| Crystal | Symmetry | Case | measured | Theory | Remark | Result |
|---|---|---|---|---|---|---|
| Nb3MnP4 | P-6m2 | - | - | r2SCAN+rVV10 | - | net spin moment 0.00 μ_B/atom |
| TiP3N6 | P21 | - | - | r2SCAN+rVV10 | the magnetic order is undecided | largest site-resolved magnetic moment 0.76 μB; magnetization 0.11 T; energy gain of the FM state over the most stable alternative spin configuration 1 meV per magnetic atom |
| hexagonal NbCr$_{2}$GaC$_{2}$ | P6$_{3}$/mmc, #194 | - | - | r²SCAN | - | formation enthalpy -0.32 eV atom⁻¹ |
| rhombohedral Be$_{3}$SiB$_{2}$ | R-3m, #166 | - | - | r²SCAN | - | compression modulus 147 GPa |
| Y2Ni2O5 | P21/m | - | - | r2SCAN+U | - | net spin moment 0.00 μ_B/atom |
| orthorhombic LuAl$_{3}$O$_{6}$ | Iba2, #45 | - | - | r²SCAN | - | cell volume per atom 10.4 Å^3/atom |
| K2CuMn2(SH)S3 | Pmc21 | - | - | r²SCAN | - | formation enthalpy -0.99 eV atom⁻¹ |
| trigonal Na$_{9}$Li$_{4}$Fe$_{3}$Zr$_{4}$Ti$_{4}$O$_{27}$ | P321, #150 | - | - | r²SCAN | - | net spin moment 0.00 μ_B/atom |
| orthorhombic NbPTe$_{3}$Se | Cmmm, #65 | - | - | r2SCAN+rVV10 | - | cell volume per atom 24.6 Å^3/atom |
| tetragonal Mn$_{2}$ZrS$_{4}$ | P4$_{1}$22, #91 | - | - | r2SCAN+rVV10 | - | cell volume per atom 20.6 Å^3/atom |
| monoclinic LaNbSe$_{4}$ | P2/c, #13 | - | - | r2SCAN+rVV10 | - | mass density 5.71 g/cc; decomposition energy (negative if stable) 119 meV per atom; cohesive energy per atom 5.04 eV atom⁻¹ |
| orthorhombic Lu$_{2}$Zr$_{2}$O$_{7}$(010) surface | Amm2, #38 | - | - | r²SCAN | - | surface energy γ 1.12 J m-2 |
| α-Al$_{2}$O$_{3}$(11-23) surface | - | - | Al2O3 (R-3c): mean surface energy = 1 J/m² (from equilibrium with liquid nickel, sessile drop) | r2SCAN+rVV10 | - | surface energy γ 2.40 J m-2 |
| tetragonal ZnSn$_{2}$Sb$_{2}$(001) surface | I4$_{1}$/amd, #141 | - | - | r2SCAN+rVV10 | - | work function φ 4.10 eV |
| WCoB | Pnma | - | - | HSE06 | - | K$_{HSE06}$ 370 GPa; modulus of rigidity from HSE06 226 GPa; HSE06 Young's modulus 564 GPa |
| orthorhombic TaGe$_{9}$ | Cmcm, #63 | - | - | r²SCAN | - | formation enthalpy -0.01 eV atom⁻¹ |
| orthorhombic InTiIrO$_{5}$ | Pmc2$_{1}$, #26 | - | - | r2SCAN+U | - | mass density 8.38 g/cc; decomposition energy (negative if stable) 120 meV per atom |
| orthorhombic La$_{2}$TiN$_{3}$ | Immm, #71 | - | - | PBEsol+DMFT at 600 K with a fixed double counting | - | minimum of the magnetic-ion character at the VBM and at the CBM (DMFT, 0 if gapless or if the gap is set by a wide band) 0.00 % |
| orthorhombic Mg$_{4}$Ni$_{2}$RuO$_{8}$ | Pmmn, #59 | - | - | r2SCAN+U | - | formation enthalpy -2.17 eV atom⁻¹ |
| tetragonal Cu$_{2}$SiO$_{4}$ | I4$_{1}$/amd, #141 | double counting: following, bands: r2scan, kelvin: 600 | - | r2SCAN+DMFT at 600 K, paramagnetic | - | maximum persistent local magnetic moment along one axis in the paramagnetic state (DMFT) 0.87 μB; largest instantaneous local magnetic moment along one axis from DMFT 0.94 μB |
| monoclinic ScTi$_{3}$Mn$_{8}$ | C2/m, #12 | - | - | r²SCAN | the magnetic order is undecided | largest site-resolved magnetic moment 3.09 μB; magnetization 0.49 T; Fermi-level spin polarization magnitude 5 % |
| Mo3TcN4 | P63mc | - | - | r²SCAN | - | formation enthalpy -0.41 eV atom⁻¹ |
| MgVSe2 | Pmma | double counting: following, bands: r2scan, kelvin: 600 | - | r2SCAN+DMFT at 600 K, paramagnetic | - | DMFT band gap in the paramagnetic phase 1.6 eV; maximum persistent local magnetic moment along one axis in the paramagnetic state (DMFT) 2.93 μB; largest instantaneous local magnetic moment along one axis from DMFT 3.04 μB |
| monoclinic SrGdMnCrO$_{6}$(100) surface | P2$_{1}$, #4 | - | - | r2SCAN+U | - | surface energy γ 1.38 J m-2 |
| triclinic Fe$_{2}$GeO$_{5}$ | P-1, #2 | - | - | HSE06 | - | calculated lowest direct bandgap 3.25 eV; mass density 4.97 g/cc; decomposition energy (negative if stable) 25 meV per atom |
| cubic ScIn$_{3}$O$_{6}$ | Ia-3, #206 | - | - | r²SCAN | - | calculated lowest direct bandgap 2.64 eV |
| triclinic Sc$_{3}$MoN$_{5}$ | P-1, #2 | - | - | r²SCAN | - | calculated lowest direct bandgap 1.31 eV |
| tetragonal P$_{2}$SeS$_{4}$ | I-4, #82 | - | - | r²SCAN | - | cell volume per atom 25.7 Å^3/atom |
| tetragonal CdZnGe$_{2}$As$_{4}$ | I-42m, #121 | - | - | r2SCAN+rVV10 | - | compression modulus 67 GPa |
| chalcopyrite LiInTe$_{2}$ | - | - | - | r2SCAN+rVV10 | - | compression modulus 28 GPa |
| TiSnSi | P-3m1 | - | - | r²SCAN | - | formation enthalpy -0.24 eV atom⁻¹ |
| tetragonal LaCoGe | P4/nmm, #129 | - | volume = 20.60 Å³/atom (diffraction) | r²SCAN | - | cell volume per atom 21.2 Å^3/atom |